- ZrTaNb2N4 (space group #156), -2.4% biaxial strain in the (0001) plane: r²SCAN volume 10.6 Å³ per atom
- VCr2N3 (space group #187): SevenNet-0 (machine-learned potential) shear modulus (Hill average) 103.7 GPa, Young's modulus (Hill average) 283.7 GPa, elastic constant C11 449.5 GPa, elastic constant C12 304.9 GPa, elastic constant C13 235.4 GPa, elastic constant C33 844.1 GPa
- CsCdCl3 (space group #160), on the lattice of CsGeCl3: GW (G₀W₀@PBE) calculated smallest direct gap 4.332 eV [observed: unstrained CsCdCl3 (P63/mmc): optical gap = 4.75 eV (optical absorption)]
- Co3Pt (space group Pm-3m), at 20 GPa: GGA-PBEsol lattice constant a 3.520 Å, density 14.16 g/cm³, mean distance to the nearest neighbour 2.489 Å, shortest distance from Pt to its first shell of neighbours 2.489 Å, longest distance from Pt to its first shell of neighbours 2.489 Å, change in volume -6.858 % [observed: Co3Pt (Pm-3m) at ambient pressure: a = 3.664 Å]
- Ra2SrP2O8 (space group #166): HSE calculated band gap 7.07 eV
- Ga3Al3NAs5 (space group #25), +0.8% biaxial strain in the (001) plane: optB88-vdW mean electron effective mass 0.19 electron masses
- litharge (PbO): PBEsol+D3 formation energy -1.15 eV per atom [observed: formation enthalpy = -218.9 kJ/mol (red, 298 K)]
- MoReTe4, sheet, +2.4% uniaxial strain along a shortest lattice vector, other dimensions held: DFT-LDA calculated band gap 0.00 eV
- Ga3AlN2As2 (space group Cmm2): GGA-PBEsol volume 16.2 Å³ per atom
- FeCo2NiB4 (space group Pm), -4.5% biaxial strain in the (100) plane: revPBE net magnetic moment 0.03 μB per atom
- MgTlH3 (space group #221), +3% biaxial strain in the (110) plane, other dimensions held: HSE06@PBE calculated smallest direct gap 3.778 eV
- GaB2As3 (space group #44): r²SCAN (remark: doubtful) mean electron effective mass 0.28 electron masses
- Cr2PAs (space group Pmn21): GGA-PBEsol (remark: doubtful: it includes the strain energy of another functional's geometry) formation energy -0.40 eV per atom
- Pd2Zn (space group Cmcm), at 8 GPa: GGA-PBEsol lattice constant a 3.599 Å, lattice constant b 11.43 Å, lattice constant c 3.952 Å, density 11.37 g/cm³, mean distance to the nearest neighbour 2.575 Å, mean distance from the Zn site to its 12 nearest neighbours 2.678 Å
- HgZnSnS4 (space group I-4), -1.5% uniaxial strain along [110]: HSE06@PBE calculated smallest direct gap 2.182 eV
- Fe3P2O10 (space group #12): GGA-PBE net magnetic moment 0.78 μB per atom
- SnPt2Te6 (space group #164): PBE+D3(BJ) lattice constant a 4.087 Å, lattice constant c 16.17 Å, density 9.045 g/cm³, mean distance to the nearest neighbour 2.805 Å, shortest distance from Te to its first shell of neighbours 2.704 Å, longest distance from Te to its first shell of neighbours 3.344 Å
- BaTaAsO2 (space group P4/mmm): DFT-LDA (remark: doubtful: it includes the strain energy of another functional's geometry) formation energy -2.05 eV per atom
- BaMnAsBi (space group I4/mmm): GGA-PBEsol net magnetic moment 0.00 μB per atom
- Ag (space group #225), at 3 GPa: PW91 density of states within about 0.2 eV of the Fermi level 0.253 states/eV per atom, mean Fermi velocity 14.61 10⁵ m/s
- Cd5HgS3Se3 (space group #8), +3% biaxial strain in the (001) plane, other dimensions held: HSE06@PBE calculated smallest direct gap 1.231 eV
- HgZn5S4Se2 (space group Cm), +1% biaxial strain in the (001) plane: Stillinger-Weber (force field) volume 22.0 Å³ per atom
- LaP3O9 (space group C2221): PBE0@PBE calculated smallest direct gap 8.383 eV
- Hg2B2O5 (space group P-1): mBJ mean electron effective mass 0.88 electron masses
- MnFeIn4O8 (space group #216): AM05 (remark: not the ground state) largest spin moment on one atom 3.934 μB
- ordered Mg0.5Cd0.5PbO2 (space group #6), +3.6% shear strain between [001] and [010]: GGA-PBE (remark: without LO-TO splitting) highest zone-center phonon frequency 559 cm⁻¹
- Na2AlInSi4O12 (space group C2), +2.4% biaxial strain in the (001) plane, other dimensions held: PBE0@PBE calculated band gap 6.48 eV
- K3Mn2NiO6 (space group #2): PBE+U volume 16.2 Å³ per atom
- B11 TiAg (space group #129): PET-MAD-S 1.6 (machine-learned potential) volume 17.2 Å³ per atom [observed: TiAg (P4/mmm): volume = 17.17 Å³/atom (diffraction)]
- InAlAsBi (space group Pmm2), -2% biaxial strain in the (100) plane: r2SCAN0 calculated band gap 1.11 eV
- SnPbGe2 (space group #31): GGA-PBEsol density of states within about 0.2 eV of the Fermi level 0.121 states/eV per atom
- Pt2Ge (space group #62), on the lattice of Co2Ge: GGA-PBE mean distance to the nearest neighbour 2.354 Å, mean distance from the Pt site to its 13 nearest neighbours 2.599 Å